{"formula": "Co4N", "sg": "Pm-3m", "case": "-3% biaxial strain in the (111) plane", "xc": "r²SCAN+SOC", "net magnetic moment [μB per atom]": 1.3}
{"formula": "EuGe2-type CaSi2", "sg": "P-3m1", "xc": "PBEsol", "bulk modulus [GPa]": 63}
{"formula": "Cu2GaBSe4", "sg": "I-4", "xc": "Hartree-Fock", "remark": "doubtful: it relaxed to a cell whose proportions differ from the given one's by over 8%", "volume [Å³ per atom]": 22}
{"formula": "A15 trimolybdenum silicide", "sg": "Pm-3n", "xc": "HSE06", "calculated band gap [eV]": 0.0, "measured": "band gap = 0 eV (a metal, no gap)"}
{"formula": "Nb3MoSi2Ge2", "sg": "Pmm2", "xc": "PBEsol", "formation energy [eV per atom]": -0.3}
{"formula": "In4Bi3Sb", "sg": "P-43m", "xc": "PBEsol", "shear modulus (Hill average) [GPa]": 15.26, "Young's modulus (Hill average) [GPa]": 40.27, "highest zone-centre vibration of the computed cell [cm⁻¹]": 158.3, "energy of mixing from InSb and InBi in the F-43m structure [meV/atom]": 3.440, "Poisson's ratio (Hill average)": 0.320, "longitudinal speed of sound in a polycrystal [km/s]": 2.918}
{"formula": "Ca4H6BrCl", "sg": "C2/m", "case": "-0.75% biaxial strain in the (010) plane", "xc": "DD-RSH-CAM", "calculated smallest direct gap [eV]": 3.530}
{"formula": "Pt2Si", "sg": "I4/mmm", "xc": "HSE06", "density of states within about 0.2 eV of the Fermi level [states/eV per atom]": 0.206, "mean Fermi velocity [10⁵ m/s]": 12.59}
{"formula": "Sr4NiPtCu2P4", "sg": "Imm2", "case": "+2% biaxial strain in the (001) plane", "xc": "WC", "calculated band gap [eV]": 0.0}
{"formula": "AlGeO3", "sg": "P-31m", "xc": "r²SCAN", "mean electron effective mass [electron masses]": 0.43}
{"formula": "Zr2AuZn", "sg": "P4mm", "xc": "WC", "formation energy [eV per atom]": -0.4}
{"formula": "Ti2Si3C5", "sg": "P3m1", "xc": "r²SCAN", "lowest optical phonon at the zone centre (negative if imaginary) [cm⁻¹]": 94.40, "mean lattice thermal conductivity at 300 K [W/(m K)]": 88.04, "lattice thermal conductivity across the c axis at 300 K [W/(m K)]": 118.0, "mean lattice thermal conductivity at 300 K with a single isotope of each element [W/(m K)]": 97.17}
{"formula": "RbY2InS4", "sg": "P-6m2", "case": "-1% biaxial strain in the (11-20) plane", "xc": "CHGNet 0.3.0 (machine-learned potential)", "energy relative to the unstrained cell [meV/atom]": 0.812, "mean in-plane stress, positive in tension [GPa]": -0.468}
{"formula": "potassium fluoroselenite", "sg": "P21/m", "case": "+1.6% uniaxial strain along [100], other dimensions held", "xc": "PBEsol", "energy relative to the unstrained cell [meV/atom]": 0.617, "uniaxial stress, positive in tension [GPa]": 0.651}
{"formula": "CsYHgF6", "sg": "P312", "xc": "LDA", "volume [Å³ per atom]": 20}
{"formula": "SrAuSi", "sg": "P-6m2", "xc": "PET-OMat-S (machine-learned potential)", "lowest optical phonon at the zone centre (negative if imaginary) [cm⁻¹]": 91.67}
{"formula": "Y3InO", "sg": "Pm-3m", "xc": "BEEF-vdW", "formation energy [eV per atom]": -1.4}
{"formula": "Pb2GaNbO6", "sg": "I4/m", "xc": "mBJ", "calculated smallest direct gap [eV]": 3.633}
{"formula": "Pb4Se2TeS", "sg": "Cm", "xc": "PBEsol", "volume [Å³ per atom]": 29}
{"formula": "YRu2AsSi", "sg": "I4mm", "xc": "PBEsol", "density of states within about 0.2 eV of the Fermi level [states/eV per atom]": 0.351, "shear modulus (Hill average) [GPa]": 89.14, "Young's modulus (Hill average) [GPa]": 226.4, "elastic constant C11 [GPa]": 286.8, "elastic constant C12 [GPa]": 123.8, "elastic constant C13 [GPa]": 100.1}
{"formula": "CsAlSe2", "sg": "C2/c", "xc": "r²SCAN+D3(BJ)-ATM", "remark": "doubtful: it includes the strain energy of another functional's geometry", "formation energy [eV per atom]": -1.4}
{"formula": "ordered Rb0.8K0.2H", "sg": "R-3m", "xc": "PET-OMAD-S (machine-learned potential)", "formation energy [eV per atom]": -0.2}
{"formula": "manganese aluminum", "sg": "P4/mmm", "case": "at 15 GPa", "xc": "HISS", "net magnetic moment [μB per atom]": 1.8}
{"formula": "CaScCu2Si2", "sg": "P-3m1", "xc": "HSE06", "elastic constant C33 [GPa]": 92.55, "elastic constant C44 [GPa]": 42.34, "Poisson's ratio (Hill average)": 0.228, "longitudinal speed of sound in a polycrystal [km/s]": 5.976, "transverse speed of sound in a polycrystal [km/s]": 3.547, "elastic Debye temperature [K]": 447.5}
{"formula": "Cd5Se3Te2", "sg": "Imm2", "case": "-1.6% biaxial strain in the (010) plane", "xc": "r²SCAN", "energy relative to the unstrained cell [meV/atom]": 3.538, "mean in-plane stress, positive in tension [GPa]": -1.132}
{"formula": "RbAg2Cl3", "sg": "Immm", "xc": "r²SCAN", "lowest optical phonon at the zone centre (negative if imaginary) [cm⁻¹]": 30.84, "mean electronic relative permittivity": 3.316, "long-wavelength refractive index (mean over directions)": 1.821}
{"formula": "TiTaCu2", "sg": "Pmmm", "case": "on the lattice of TiTaAl2", "xc": "LDA", "density of states within about 0.2 eV of the Fermi level [states/eV per atom]": 1.044, "mean Fermi velocity [10⁵ m/s]": 3.787}
{"formula": "WSTe", "sg": "P-3m1", "case": "+2.4% biaxial strain in the (0001) plane", "xc": "B1WC", "calculated smallest direct gap [eV]": 1.937}
{"formula": "Zr2MoRu", "sg": "Fm-3m", "xc": "HSE06", "calculated band gap [eV]": 0.0}
{"formula": "CaPt5", "sg": "P6/mmm", "xc": "PBEsol", "density of states within about 0.2 eV of the Fermi level [states/eV per atom]": 0.601}
{"formula": "WTi2Al", "sg": "P42/mmc", "xc": "r²SCAN-L", "formation energy [eV per atom]": -0.2}
{"formula": "Pd7Zn", "sg": "Fm-3m", "xc": "r²SCAN", "remark": "without LO-TO splitting", "highest zone-center phonon frequency [cm⁻¹]": 238}